Calculated properties

| Crystal | Symmetry | System | measured | Theory | Result |
|---|---|---|---|---|---|
| IrLaNi$_{2}$ | R3m | substitutional iron impurity at the iridium site, on 1 of 8 sublattice sites | - | r²SCAN | lattice constant a 4.222 Å; lattice parameter c 14.58 Å; ⟨d$_{NN}$⟩ (dopant site, 7-fold coordination) 2.483 Å; relative change in mean atomic volume -0.516 % |
| Cd3HgZn2Te6 | P3m1 | - | - | r²SCAN | formation energy from the elements -0.48 eV atom⁻¹ |
| K$_{2}$SeSnTe | P2$_{1}$/m | - | - | PET-OMat-S (machine-learned potential) | formation energy from the elements -0.85 eV atom⁻¹ |
| Mo2RuNi | P4/mmm | Cu substituting for Ni, 1 in 8 | - | GGA-PBEsol | density of states N(E) averaged over approximately E$_{F}$ ± 0.4 eV 0.693 states/eV per atom |
| CaLaAl2Si2 | C2/m | - | - | SevenNet-0 (machine-learned potential) | polycrystalline shear modulus in the Voigt-Reuss-Hill approximation 22.58 GPa; E$_{VRH}$ 59.20 GPa; second-order elastic constant C$_{11}$ 108.4 GPa; second-order elastic constant C$_{12}$ 56.52 GPa; second-order elastic constant C$_{13}$ 32.55 GPa; second-order elastic constant C$_{33}$ 53.53 GPa |
| Ag$_{2}$Al | C2/c | (100) face, 10.6 Å thick film | - | HSE06 | theoretical energy gap 0.00 eV |
| Ge$_{3}$NZr$_{5}$ | P6$_{3}$/mcm | - | - | HSE06 | density of states N(E) averaged over approximately E$_{F}$ ± 0.4 eV 0.350 states/eV per atom; polycrystalline shear modulus in the Voigt-Reuss-Hill approximation 106.7 GPa; E$_{VRH}$ 260.8 GPa; second-order elastic constant C$_{11}$ 320.8 GPa; second-order elastic constant C$_{12}$ 93.82 GPa; second-order elastic constant C$_{13}$ 73.11 GPa |
| BaZn2 | Imma | Sr substituting for Ba, 1 in 8 | - | GGA-PBEsol | energy of substitution -0.05 eV |
| La$_{2}$N$_{3}$Ru | Immm | - | - | BLYP | density of states N(E) averaged over approximately E$_{F}$ ± 0.4 eV 0.679 states/eV per atom |
| AlCo$_{2}$Ni | P4/mmm | - | - | GGA-PBEsol | density of states N(E) averaged over approximately E$_{F}$ ± 0.4 eV 1.181 states/eV per atom; spin polarization near E$_{F}$ -61.63 %; highest spin moment of any atom 1.336 Bohr magnetons |
| La4YGa5 | P4/mmm | (101) surface, 7.2 Å film | - | GGA-PBEsol | theoretical energy gap 0.00 eV |
| Al$_{3}$NiPt$_{2}$ | R3m | - | - | PBEsol+SOC | density of states N(E) averaged over approximately E$_{F}$ ± 0.4 eV 0.512 states/eV per atom |
| AuIn$_{2}$Ni$_{2}$ | P4/mbm | (100) face, 13.7 Å thick film | - | BEEF-vdW | density of states N(E) averaged over approximately E$_{F}$ ± 0.2 eV 0.548 states/eV per atom |
| Ga$_{2}$SeTe$_{2}$ | Cc | (010) face, 10.5 Å thick film | bulk Ga2SeTe2 (defect zincblende, vacancies without long-range order, F-43m): band gap = 1.27 eV (optical transmission and reflectance) | HSE06 | theoretical energy gap 1.45 eV |
| CaAuZn3 | C2/c | neutral Ca vacancy, 30-atom cell | - | GGA-PBEsol | density of states N(E) averaged over approximately E$_{F}$ ± 0.4 eV 0.415 states/eV per atom |
| Cd$_{3}$Te$_{4}$Zn | Pmc2$_{1}$ | (010) face, 15.6 Å thick film | - | r²SCAN | EA 3.82 eV |
| BaO$_{6}$OsTe | P312 | neutral interstitial lithium atom, 27 atoms/cell | - | AM05 | total spin moment per cell 5 Bohr magnetons; highest spin moment of any atom 0.820 Bohr magnetons |
| CuF$_{6}$Pd | R$\bar{3}$ | substitutional gold impurity at the copper site, on 1 of 4 sublattice sites | - | vdW-DF-C09 | highest spin moment of any atom 0.603 Bohr magnetons |
| HfPd$_{4}$Pt$_{3}$ | Immm | - | - | GGA-PBEsol | bulk modulus 226 GPa |
| TiCoPt2Al2 | Pm | - | - | r²SCAN | density of states N(E) averaged over approximately E$_{F}$ ± 0.4 eV 0.655 states/eV per atom |
| Sb$_{4}$Te$_{3}$ | R$\bar{3}$m | substitutional aluminum impurity at the antimony site (6-fold site), on 1 of 16 sublattice sites | - | r²SCAN | lattice constant a 4.279 Å; lattice parameter c 43.60 Å; ⟨d$_{NN}$⟩ (dopant site, 6-fold coordination) 2.878 Å; relative change in mean atomic volume -0.851 % |
| Mg4HfAg5 | P4/mmm | (101) surface, 12.5 Å film | - | mBEEF | density of states N(E) averaged over approximately E$_{F}$ ± 0.2 eV 0.476 states/eV per atom |
| AlMoNb$_{3}$W | Cm | - | - | PET-OMat-S (machine-learned potential) | polycrystalline shear wave velocity 2.450 km/s; elastic Debye temperature θ$_{D}$ 318.4 K |
| Mo$_{4}$V | C2/m | (001) face, 10.7 Å thick film | - | r²SCAN | density of states N(E) averaged over approximately E$_{F}$ ± 0.2 eV 0.718 states/eV per atom |